Compound; Symmetry; Functional; Calculated energy band gap [eV]; lab value
hexagonal lutetium phosphate; P6₂22; DFT (r2SCAN); 6.04; LuPO4 (I41/amd): optical gap = 8.6 eV (host exciton creation energy)